When Y$_3$AgPd$_2$Si$_2$Ge (Amm2) (uniaxial strain ∥ [100]: +2%) is calculated with r2SCAN, the electronic density of states near the Fermi level (within about 0.2 eV) is 0.537 states/eV per atom, the strain energy E$_s$ is 2.246 meV atom⁻¹ and the stress along the uniaxial loading direction (positive for tension) is 1.827 GPa. When Sn$_2$Se$_3$ (tin sesquiselenide) (R$\bar{3}$m) is calculated with LDA, the electronic density of states near the Fermi level (within about 0.2 eV) is 0.371 states/eV per atom. We ran HSE06 on TiNbSn$_2$As$_2$ (P4mm) (+3% isotropic strain within the (001) plane) and found that its electronic density of states near the Fermi level (within about 0.2 eV) is 0.263 states/eV per atom, its strain energy E$_s$ is 28.86 meV atom⁻¹ and its mean in-plane stress (negative in compression) is 7.317 GPa. We ran LDA on Ir2Co7Ni (P3m1) (at 5 GPa) and found that its electronic density of states near the Fermi level (within about 0.2 eV) is 1.164 states/eV per atom, its DOS spin polarization near E$_F$ is -8.57 % and its largest local spin magnetic moment μ$_{spin}$ is 1.594 Bohr magnetons. We ran mBEEF on ScTa$_2$Ga$_4$ (I4/mmm) (biaxially strained by +1.5% in the (001) plane, cell otherwise fixed) and found that its electronic density of states near the Fermi level (within about 0.2 eV) is 0.384 states/eV per atom. We ran PBEsol on Al2Co5Ni (I4/mmm) (on the lattice of Fe2Co5Ni) and found that its electronic density of states near the Fermi level (within about 0.2 eV) is 1.406 states/eV per atom, its DOS spin polarization near E$_F$ is -63.24 %, its largest local spin magnetic moment μ$_{spin}$ is 1.264 Bohr magnetons, its E$_{MCA}$ (positive: easy axis, negative: easy plane) is -0.031 meV atom⁻¹, its magnetocrystalline anisotropy energy density (positive for an easy axis) is -0.466 MJ/m³ and its μ$_{orb}$ of the most magnetic element is 0.071 Bohr magnetons. When HfTaSi (P$\bar{6}$2m) is calculated with WC, the electronic density of states near the Fermi level (within about 0.2 eV) is 0.900 states/eV per atom. We ran r2SCAN on K$_2$AgAuTe$_2$ (P$\bar{6}$m2) and found that its electronic density of states near the Fermi level (within about 0.2 eV) is 0.028 states/eV per atom, its Voigt–Reuss–Hill shear modulus is 15.73 GPa, its VRH-averaged elastic modulus E is 39.99 GPa, its stiffness matrix element C11 is 81.13 GPa, its stiffness matrix element C12 is 42.01 GPa and its stiffness matrix element C13 is 10.87 GPa. When LaPt3Ge (P4mm) is calculated with r2SCAN, the electronic density of states near the Fermi level (within about 0.2 eV) is 0.551 states/eV per atom, the Voigt–Reuss–Hill shear modulus is 55.17 GPa, the VRH-averaged elastic modulus E is 146.2 GPa, the stiffness matrix element C11 is 206.1 GPa, the stiffness matrix element C12 is 93.11 GPa and the stiffness matrix element C13 is 109.8 GPa. When Sc5Cu4Al (P4/mmm) (+4.5% uniaxial strain along [100]) is calculated with r²SCAN+D3(BJ)-ATM, the electronic density of states near the Fermi level (within about 0.2 eV) is 0.656 states/eV per atom. When Co$_2$PtGa$_3$ (P4/mmm) is calculated with LDA, the electronic density of states near the Fermi level (within about 0.2 eV) is 0.366 states/eV per atom. We ran r2SCAN on Zr$_2$Ni$_4$ZnAl (P$\bar{3}$m1) and found that its electronic density of states near the Fermi level (within about 0.2 eV) is 0.673 states/eV per atom, its Voigt–Reuss–Hill shear modulus is 58.79 GPa, its VRH-averaged elastic modulus E is 157.0 GPa, its stiffness matrix element C11 is 244.8 GPa, its stiffness matrix element C12 is 127.5 GPa and its stiffness matrix element C13 is 111.2 GPa. We ran HSE06 on Co$_2$FeAl (Fm$\bar{3}$m) (+2.4% isotropic strain within the (110) plane) and found that its electronic density of states near the Fermi level (within about 0.2 eV) is 0.365 states/eV per atom, its DOS spin polarization near E$_F$ is -25.05 % and its largest local spin magnetic moment μ$_{spin}$ is 3.175 Bohr magnetons. When CoFe0.5Al0.5 (Pm-3m) is measured, the ordered moment is 2.68 μB (film, 10 nm, for Fe, 300 K, XMCD sum rules). We ran r2SCAN on Nb$_3$WCo$_2$Si$_4$ (C2) and found that its electronic density of states near the Fermi level (within about 0.2 eV) is 0.505 states/eV per atom, its Voigt–Reuss–Hill shear modulus is 144.7 GPa, its VRH-averaged elastic modulus E is 360.4 GPa, its ν$_H$ is 0.245, its aggregate compressional wave velocity V$_P$ is 7.149 km s⁻¹ and its polycrystalline transverse sound velocity is 4.154 km s⁻¹. We ran TM on SnSi2C2 (R3m) and found that its electronic density of states near the Fermi level (within about 0.2 eV) is 0.126 states/eV per atom. When VMo$_3$ (Fm$\bar{3}$m) is calculated with SG4, the electronic density of states near the Fermi level (within about 0.2 eV) is 0.526 states/eV per atom, the mean Fermi velocity ⟨v$_F$⟩ is 6.489 10⁵ m/s, the Voigt–Reuss–Hill shear modulus is 113.4 GPa, the VRH-averaged elastic modulus E is 297.4 GPa, the stiffness matrix element C11 is 467.0 GPa and the stiffness matrix element C12 is 161.2 GPa. When NiCuAl (Imma) (under 4.5 GPa) is calculated with LDA, the electronic density of states near the Fermi level (within about 0.2 eV) is 0.475 states/eV per atom. We ran SOGGA11 on Hf$_2$CoAl$_3$ (Cmmm) and found that its electronic density of states near the Fermi level (within about 0.2 eV) is 0.837 states/eV per atom. We ran rev-vdW-DF2 on ZrTi$_5$AlAs$_2$ (Amm2) (using the Hf$_5$ZrAlAs$_2$ cell parameters) and found that its electronic density of states near the Fermi level (within about 0.2 eV) is 0.550 states/eV per atom. We ran r2SCAN on Pt3Al5 (C2/m) and found that its electronic density of states near the Fermi level (within about 0.2 eV) is 0.261 states/eV per atom. We ran HSEsol on bcc antimony (under 4 GPa) and found that its electronic density of states near the Fermi level (within about 0.2 eV) is 0.494 states/eV per atom and its mean Fermi velocity ⟨v$_F$⟩ is 17.58 10⁵ m/s. We ran BLYP on L12 TiRh$_3$ and found that its electronic density of states near the Fermi level (within about 0.2 eV) is 0.920 states/eV per atom and its mean Fermi velocity ⟨v$_F$⟩ is 4.088 10⁵ m/s. We ran PBEsol on Ti3Nb2C4 (C2/m) (-3.6% biaxial strain in the (010) plane) and found that its electronic density of states near the Fermi level (within about 0.2 eV) is 0.336 states/eV per atom, its strain energy E$_s$ is 54.39 meV atom⁻¹ and its mean in-plane stress (negative in compression) is -21.67 GPa. When Ta$_3$Mo$_5$ (P4/mmm) is calculated with HSE06, the electronic density of states near the Fermi level (within about 0.2 eV) is 0.396 states/eV per atom, the Voigt–Reuss–Hill shear modulus is 103.7 GPa, the VRH-averaged elastic modulus E is 274.3 GPa, the stiffness matrix element C11 is 473.0 GPa, the stiffness matrix element C12 is 151.0 GPa and the stiffness matrix element C13 is 159.4 GPa. When CaCu6As2 (P4/mmm) is calculated with optB88-vdW, the electronic density of states near the Fermi level (within about 0.2 eV) is 0.310 states/eV per atom. When Mn$_2$Al (I4/mmm) (+0.5% isotropic strain within the (110) plane) is calculated with HSE06, the electronic density of states near the Fermi level (within about 0.2 eV) is 0.780 states/eV per atom, the mean Fermi velocity ⟨v$_F$⟩ is 3.197 10⁵ m/s, the strain energy E$_s$ is 0.467 meV atom⁻¹ and the mean in-plane stress (negative in compression) is 1.894 GPa. We ran rMS-RPBEl on Rh$_3$Co$_5$ (I$\bar{4}$m2) and found that its electronic density of states near the Fermi level (within about 0.2 eV) is 0.975 states/eV per atom, its DOS spin polarization near E$_F$ is -27.87 % and its largest local spin magnetic moment μ$_{spin}$ is 2.020 Bohr magnetons. When CdSe$_2$ (Fm$\bar{3}$m) is calculated with r2SCAN, the electronic density of states near the Fermi level (within about 0.2 eV) is 0.724 states/eV per atom and the mean Fermi velocity ⟨v$_F$⟩ is 7.381 10⁵ m/s. We ran PBEsol on Zr$_3$VCN$_3$ (P4/mmm) (using the Zr$_3$HfCN$_3$ cell parameters) and found that its electronic density of states near the Fermi level (within about 0.2 eV) is 0.501 states/eV per atom, its DOS spin polarization near E$_F$ is 37.11 % and its largest local spin magnetic moment μ$_{spin}$ is 1.198 Bohr magnetons. When Ti$_2$Ag$_5$ (I4/mmm) is calculated with MS-B86bl, the electronic density of states near the Fermi level (within about 0.2 eV) is 0.408 states/eV per atom. When V$_2$WGe$_2$ (P4/mbm) is calculated with LDA (VWN), the electronic density of states near the Fermi level (within about 0.2 eV) is 0.902 states/eV per atom. When Ni$_5$Ag$_4$ (I4/mmm) (using the Pd$_5$Ag$_4$ cell parameters) is calculated with LAK, the electronic density of states near the Fermi level (within about 0.2 eV) is 0.676 states/eV per atom, the DOS spin polarization near E$_F$ is -56.53 % and the largest local spin magnetic moment μ$_{spin}$ is 0.842 Bohr magnetons.